First-principles data

SrMg2PtGa, (100) film, about 9 Å thick by r2SCAN meta-GGA -> theoretical bandgap 0.00 eV
cesium lead bromide (space group No. 63), S_Br center (4-fold site), sublattice concentration 1/18 by r²SCAN+rVV10 (remark: doubtful) -> substitutional energy 2.53 eV
Ba3Ir4Ge4 (space group No. 121) by r²SCAN+rVV10 -> DOS within ~0.4 eV of EF 0.508 states/eV per atom
SrLaAgIn (space group No. 216), (110) surface plane, 11.0 Å thick layer by HSEsol+SOC -> DOS within ~0.2 eV of EF 0.497 states/eV per atom
InBi2Te4 (space group No. 166), Te_In⁰ center, supercell size: 28 atoms by r²SCAN+D3(BJ) -> DOS within ~0.4 eV of EF 0.333 states/eV per atom
LuCuIn (space group No. 189), (10-10) surface plane, 18.9 Å thick layer by r²SCAN+D3(BJ)-ATM -> DOS within ~0.2 eV of EF 0.509 states/eV per atom
NdIrP (space group No. 109) by DFT (PBEsol) -> magnetization M 1.05 μ_B/atom
Pd2AuZn (space group No. 123), Cu_Au center, sublattice concentration 1/8 by HSE06 hybrid DFT -> substitutional energy 0.04 eV
CaBiO3 (space group No. 14), (010) surface plane, 6.0 Å thick layer by HSE06 hybrid DFT -> theoretical bandgap 2.27 eV
SrSbS2I (space group No. 11), (110) surface plane, 16.8 Å thick layer by DFT (PBEsol) (remark: doubtful: the cells may differ in a second way, such as a distortion that only some of them made, so their differences needn't come from the stated change) -> γ_surf 0.18 J/m²
ordered Ge0.625Si0.375 (space group No. 38) by HSE06 hybrid DFT -> theoretical widest band gap in the vicinity of the Fermi level 0.843 eV, theoretical E_gap (HOMO-LUMO) 0.843 eV
MgPt4PdSb (space group No. 123), Pd_Sb⁰ center, supercell size: 28 atoms by DFT (PBEsol) -> DOS within ~0.4 eV of EF 0.688 states/eV per atom
Sr4Mg3 (space group Cmmm), In substituting for Mg, 1 in 12 by optB88-vdW -> DOS within ~0.4 eV of EF 1.079 states/eV per atom
ordered Bi2Se0.5Te2.5 (space group No. 12), (010) surface plane, 8.7 Å thick layer by DFT (PBEsol) -> electron affinity χ 4.74 eV
RhZn15 (space group No. 149), H_i⁰ center, 48-site supercell, μ_Rh at the Rh-rich limit by SevenNet-l3i5 (machine-learned potential) -> energy of formation 0.82 eV
Ta4W3 (space group R-3m), Sc substituting for Ta (next to 5 Ta and 3 W), 1 in 16 by HSE06 hybrid DFT -> substitutional energy 1.08 eV
CaSeO4 (space group I41/a), neutral O vacancy, 24-atom cell by MS2 -> theoretical widest band gap in the vicinity of the Fermi level 3.544 eV, theoretical E_gap (HOMO-LUMO) 3.544 eV
AgInP2Se6 (space group No. 163), freestanding sheet, 2L by rVV10 -> energy of cleavage 0.38 J/m²
La3PSe2 (space group No. 71), (001) surface plane, 12.8 Å thick layer by DFT (PBEsol) -> DOS within ~0.2 eV of EF 0.486 states/eV per atom
K4H3F (space group No. 139), v_F⁰ center, 32-atom cell, μi = μi(pure element) by r2SCAN meta-GGA -> energy of formation 6.47 eV
WCr4Al (space group No. 216), Sb_Cr center, sublattice concentration 1/16 by SCAN -> DOS within ~0.4 eV of EF 0.592 states/eV per atom
MoB, (100) film, about 8 Å thick by DFT (PBEsol) -> DOS within ~0.2 eV of EF 0.633 states/eV per atom
Pd8ZnIn2, (110) film, about 12 Å thick (on the ordered crystal's own axes), with Tl for the outermost In by HISS -> vacuum work function 4.40 eV
CaAu2Si2 (space group No. 139), (100) surface plane, 10.8 Å thick layer by r2SCAN meta-GGA -> DOS within ~0.2 eV of EF 0.366 states/eV per atom
K2NiF4-type barium orthostannate, Ge_O center (next to 1 Sn), sublattice concentration 1/20 by PBEsol+D3(BJ) -> total spin magnetic moment of the cell 2 μ_B, maximum spin magnetic moment on a single atom 1.334 μ_B
V3PdN (space group No. 166), O_N center, sublattice concentration 1/7 by HSE06 hybrid DFT -> substitutional energy -0.88 eV
Mg3TiNi4 (space group No. 123), (110) surface plane, 10.5 Å thick layer by HISS -> DOS within ~0.2 eV of EF 0.412 states/eV per atom
La2Sb (space group No. 139), (100) surface plane, 6.9 Å thick layer by WC -> vacuum work function 2.16 eV
B2 IrAl by r2SCAN meta-GGA -> unit cell dimension a 2.993 Å; vs experiment: a = 2.987 Å
Ga4P3Sb (space group P1) by HSE06 hybrid DFT -> theoretical widest band gap in the vicinity of the Fermi level 1.036 eV, theoretical E_gap (HOMO-LUMO) 1.036 eV
Ga2Al2NP3 (space group No. 156), (11-20) surface plane, 9.2 Å thick layer by r2SCAN meta-GGA (remark: doubtful: it includes the strain energy of another functional's geometry) -> γ_surf 0.44 J/m²
Mg2ScTi3S8 (space group R-3m) by r²SCAN+SOC (remark: doubtful: the average over energy may be far from the value at the Fermi level itself, and can even change the other way) -> DOS within ~0.4 eV of EF 0.658 states/eV per atom